When CuPt-ordered In0.5Ga0.5As [No. 160] is calculated with HSE06 hybrid DFT, the computed smallest direct gap is 0.208 eV. In the lab, In0.5Ga0.5As (alloy, F-43m) shows a band gap of 0.72 eV (polycrystal, 300 K, direct, n = 5e16 to 2.5e18 cm-3, photoconductivity). When tantalum pentoxide [No. 139] is calculated with DFT (PBE), the computed smallest direct gap is 1.662 eV. Experimentally, Ta2O5 (Amm2) has a band gap of 4.0 eV (powder, diffuse reflectance).